DFT results

At the LDA level, PbZn₃Te₄ (lead zinc telluride) (#160) shows an atomic volume of 30.7 A^3/atom. At the PET-OMat-S (machine-learned potential) level, Ge₃C (#166) shows an atomic volume of 18.0 A^3/atom. At the GGA-PBEsol level, monoclinic ZnMoO₄ (uniaxial strain ∥ [001]: +1.5%) shows an atomic volume of 10.9 A^3/atom. Experiment gives unstrained ZnMoO4 (P-1) a volume of 14.27 Å³/atom (diffraction). At the HSE level, NbNi4Al5 (P4/mmm) shows an atomic volume of 12.7 A^3/atom. At the GGA-PBEsol level, Cu₂CdSnSeTe₃ (#8) (uniaxial strain ∥ [010]: +1.5%) shows an atomic volume of 28.1 A^3/atom. According to GGA-PBEsol, PdTeSe (#156) has an atomic volume of 21.4 A^3/atom. At the r2SCAN+rVV10 level, the Mg-Ir-In compound MgIr₂In (#225) shows an atomic volume of 15.7 A^3/atom. At the LDA level, NiAs-type PtSn (P63/mmc) (+1.6% biaxial strain in the (11-20) plane) shows an atomic volume of 19.7 A^3/atom. When unstrained PtSn (P63/mmc) is measured, the volume is 19.91 Å³/atom (diffraction). According to HSE, TiV₂RuN₄ (titanium vanadium ruthenium nitride) (#164) has an atomic volume of 8.9 A^3/atom. At the vdW-DF3-opt1 level, ordered ZnS₀.₇₅Te₀.₂₅ (#160) shows an atomic volume of 21.4 A^3/atom. At the PET-OMat-S (machine-learned potential) level, Na2HgBr2I2 (P1) shows an atomic volume of 42.8 A^3/atom. According to r2SCAN+D4, CdHg2Zn2Se5 (R3m) has an atomic volume of 26.3 A^3/atom. At the r²SCAN level, HfTiGe2O8 (I-4) (at 2 GPa) shows an atomic volume of 9.8 A^3/atom. According to r²SCAN, the Mo-Cu-Al compound Mo₃Cu₂Al₃ (#156) has an atomic volume of 15.3 A^3/atom. According to r²SCAN, HfSn₂O₆ (hafnium tin oxide) (#8) has an atomic volume of 13.0 A^3/atom. At the SevenNet-l3i5 (machine-learned potential) level, fluorite-type PtAl₂ shows an atomic volume of 17.5 A^3/atom. Experiment gives it a volume of 17.20 Å³/atom (diffraction). At the GGA-PBEsol level, SnCSi₃ (#8) shows an atomic volume of 17.7 A^3/atom. At the PET-OMat-S (machine-learned potential) level, Ca2La4CoNi3 (Cm) shows an atomic volume of 26.5 A^3/atom. At the HSE level, the La-Cu-Zn-Ga compound LaCuZnGa₂ (#119) shows an atomic volume of 19.3 A^3/atom. At the HSE level, Co2ZrSi2 (Fmmm) shows an atomic volume of 13.1 A^3/atom. At the r2SCAN+D4 level, AgBiF₄ (silver bismuth fluoride) (#141) shows an atomic volume of 15.0 A^3/atom. According to LAK, YPdRhGe₂ (yttrium palladium rhodium germanide) (#119) has an atomic volume of 18.5 A^3/atom. According to r²SCAN, the Mg-Ir-Cu compound Mg₆Ir₂Cu (#164) has an atomic volume of 16.4 A^3/atom. According to LDA, wurtzite MgTe (#186) (at p = 4 GPa) has an atomic volume of 30.0 A^3/atom. In experiments on MgTe (P63mc) at ambient pressure, the volume is 32.42 Å³/atom (diffraction). According to r²SCAN, ordered Zn₂SbI₀.₅Br₀.₅ (#82) has an atomic volume of 29.7 A^3/atom. According to optPBE-vdW, CdAl2Te4 (P4/nbm) has an atomic volume of 32.0 A^3/atom. At the GGA-PBEsol level, ordered Sn₀.₅Ge₀.₅O₂ (#119) shows an atomic volume of 12.1 A^3/atom. At the SevenNet-l3i5 (machine-learned potential) level, FeRh2In (P4/mmm) (at 3 GPa) (remark: doubtful: it relaxed to a cell whose proportions differ from the given one's by over 8%) shows an atomic volume of 15.2 A^3/atom. According to GGA-PBEsol, Mn₃HgS₃Te (#25) (remark: not the ground state) has an atomic volume of 23.7 A^3/atom. At the TM level, Zr4CN (Cmmm) (-2% biaxial strain in the (010) plane) shows an atomic volume of 16.0 A^3/atom. At the r²SCAN level, ZnTe (F-43m) (+2.4% uniaxial strain along [110]) shows an atomic volume of 28.8 A^3/atom. In the lab, unstrained ZnTe (F-43m) shows a volume of 28.22 Å³/atom (diffraction). According to SevenNet-0 (machine-learned potential), the Mo-Co-Pt compound Mo₂CoPt₅ (#38) has an atomic volume of 15.1 A^3/atom.